First-principles data

We ran GGA-PBEsol on cubic Zr₆CoZn (Pm3̄, cubic) and found that its density is 7.266 g cm⁻³, its mean nearest-neighbour distance is 2.714 Å, its a is 5.354 Å and its Co-site bond length averaged over the 12 nearest neighbours is 2.981 Å. When rhombohedral Mg₂AsCl (R3m, rhombohedral) ((0001) in-plane biaxial strain of +3%) is calculated with revPBE, the calculated direct gap Eg,dir is 0.175 eV. When trigonal In₂Ga₃YN₆ (P3m1, trigonal) is calculated with GGA-PBEsol, the a is 3.393 Å, the lattice parameter c is 16.58 Å, the density is 6.144 g cm⁻³, the mean nearest-neighbour distance is 2.003 Å, the shortest bond length from Y to its first coordination sphere is 2.146 Å and the longest center-to-vertex distance in the Y coordination polyhedron is 2.289 Å. We ran GGA-PBEsol on trigonal PbGe₂Se₃ (P3̄m1, trigonal) ((0001) in-plane biaxial strain of +0.8%) and found that its V/N is 23.8 Å³ per atom. When Ti2VCu3 (P3m1) is calculated with AM05, the DOS near EF (about ±0.2 eV) is 0.941 states/eV per atom. When rhombohedral MgRuP₂ (R3m, rhombohedral) (pressure: 3 GPa) is calculated with GGA-PBE, the V/N is 20.1 Å³ per atom. When corundum vanadium sesquioxide (R3̄c, rhombohedral) (+4.5% [112̄0]/[11̄00] shear strain) is calculated with GGA-PBE, the max. atomic spin moment ms is 1.051 Bohr magnetons. Experiment gives unstrained V2O3 (R-3c) an ordered moment of 1.2 μB (for V). When tetragonal Na₃NbO₈ (I4̄2m, tetragonal) is calculated with HSE06@PBE, the calculated direct gap Eg,dir is 5.074 eV. We ran LDA on monoclinic CrTaTe₄ (P2/m, monoclinic) and found that its net magnetization is 0.40 μ_B/atom. We ran r²SCAN on trigonal Hf₂TiO₆ (P3̄m1, trigonal) (pressure: 15 GPa) and found that its V/N is 9.8 Å³ per atom. When rhombohedral Y₂PbTiO₆ (R32, rhombohedral) is calculated with PBEsol+U, the mh* (harmonic average over directions) is 3.759 m_0. We ran HSE06@PBE on cubic double perovskite Ba₂BiTaO₆ and found that its calculated direct gap Eg,dir is 3.765 eV. Measurements on Ba2BiTaO6 (R-3) find a band gap of 3.2 eV (film, 40 nm, optical absorption). We ran revPBE on a sheet of PbS and found that its calculated direct gap Eg,dir is 1.680 eV. When hexagonal hafnium nitride (HfN) (P6₃/mmc, hexagonal) ([0001] axis strained uniaxially by +0.8%) is calculated with r²SCAN, the softest optical mode frequency at q = 0 (negative if unstable) is 138.9 cm-1. When rhombohedral ordered In₀.₂₅Al₀.₇₅P₀.₅As₀.₅ (R3m, rhombohedral) ((0001) in-plane biaxial strain of -0.75%) is calculated with GGA-PBE, the average electron effective mass is 0.34 m_0. When NaCl-type tin monosulfide is calculated with WC, the G_VRH is 34.17 GPa, the polycrystalline Young's modulus (Hill) is 87.04 GPa, the second-order elastic constant C11 is 156.7 GPa, the second-order elastic constant C12 is 17.82 GPa, the second-order elastic constant C44 is 20.34 GPa and the isotropic Poisson ratio (VRH) is 0.274. Measurements on SnS (Pnma) find a shear modulus of 23.11 GPa (polycrystal, 97% dense, ultrasonic speeds), a Young's modulus of 39.6 GPa (ultrasonic pulse echo) and a Poisson's ratio of 0.37 (ultrasonic pulse echo). We ran GGA-PBEsol on orthorhombic Fe₂Co₃Ni₃ (Fmmm, orthorhombic) (uniaxially strained by -4.5% along [010], zero transverse strain) and found that its net magnetization is 1.46 μ_B/atom. We ran r²SCAN on monoclinic ordered Ta₀.₅Nb₀.₅Sb (Cm, monoclinic) and found that its density is 10.13 g cm⁻³, its mean nearest-neighbour distance is 2.791 Å, its a is 12.79 Å, its lattice parameter b is 3.716 Å, its lattice parameter c is 7.454 Å and its β (conventional cell) is 106.9 °. We ran GGA-PBE on tetragonal RuNiCuAl (P4mm, tetragonal) (uniaxially strained by +2% along [001], zero transverse strain) and found that its DOS near EF (about ±0.2 eV) is 0.995 states/eV per atom and its mean carrier speed at the Fermi energy is 2.593 10⁵ m/s. When tetragonal Cr₂ZrCN₂ (I4mm, tetragonal) ((001) in-plane biaxial strain of -1.2%) is calculated with PET-OMat-S (machine-learned potential), the V/N is 10.1 Å³ per atom. When orthorhombic nickel tungstate (NiWO₄) (Cmmm, orthorhombic) (antiferromagnetic order between adjacent (110) planes) is calculated with rev-vdW-DF2, the V/N is 10.5 Å³ per atom. When NiWO4 (P2/c) is measured, the volume is 10.65 Å³/atom (diffraction). We ran GGA-PBE on orthorhombic HfCrTiN₃ (Imm2, orthorhombic) and found that its net magnetization is 0.35 μ_B/atom. We ran PBE+U on C2/c clinoferrosilite (ferrous metasilicate) and found that its ΔHf is -2.58 eV per atom. Measurements on FeSiO3 (phase not stated) find a formation enthalpy of -1196.2 kJ/mol (298 K). We ran GGA-PBE on orthorhombic CoPd₅Bi₂ (Pmma, orthorhombic) and found that its max. atomic spin moment ms is 1.790 Bohr magnetons. When Ba2ZrTiO6 (P4/mmm) (started as Pmm2) is calculated with GGA-PBE, the calculated band-gap energy is 2.18 eV. In experiments on Ba2ZrTiO6 (alloy, Pm-3m), the band gap is 3.3 eV (diffuse reflectance). We ran rev-vdW-DF2 on hexagonal NbWS₂Te₂ (P6̄m2, hexagonal) ((0001) in-plane biaxial strain of -2.4%) and found that its DOS near EF (about ±0.2 eV) is 0.613 states/eV per atom, its E(ε) − E(0) is 13.87 meV atom⁻¹ and its mean in-plane normal stress in the tension-positive convention is -4.596 GPa. When rhombohedral Bi₃SbTe₆ (R3m, rhombohedral) ((0001) in-plane biaxial strain of -1.5%) is calculated with HSE03, the calculated band-gap energy is 0.67 eV. When HfSiC2 (Pm) is calculated with LDA, the density is 8.131 g cm⁻³, the mean nearest-neighbour distance is 1.944 Å, the a is 5.475 Å, the lattice parameter b is 3.219 Å, the lattice parameter c is 13.53 Å and the β (conventional cell) is 98.88 °. We ran GGA-PBE on rhombohedral Li₄AgF₅ (R3̄m, rhombohedral) (+3% equibiaxial strain in (0001), other strain components zero) and found that its mean nearest-neighbour distance is 2.129 Å, its shortest bond length from Ag to its first coordination sphere is 2.526 Å and its longest center-to-vertex distance in the Ag coordination polyhedron is 2.526 Å. We ran EAM (force field) on hexagonal WTaCo₆ (P6̄m2, hexagonal) (pressure: 20 GPa) and found that its V/N is 11.2 Å³ per atom. We ran HSE06@PBE on alpha-quartz silica and found that its calculated band-gap energy is 7.72 eV. In the lab, SiO2 (P3221) shows a band gap of 8.9 eV (hexagonal, direct). When hexagonal tungsten mononitride (WN) (P6₃mc, hexagonal) ((0001) in-plane biaxial strain of +2%) is calculated with r²SCAN, the DOS near EF (about ±0.2 eV) is 0.717 states/eV per atom, the mean carrier speed at the Fermi energy is 3.762 10⁵ m/s, the E(ε) − E(0) is 12.74 meV atom⁻¹ and the mean in-plane normal stress in the tension-positive convention is 8.345 GPa.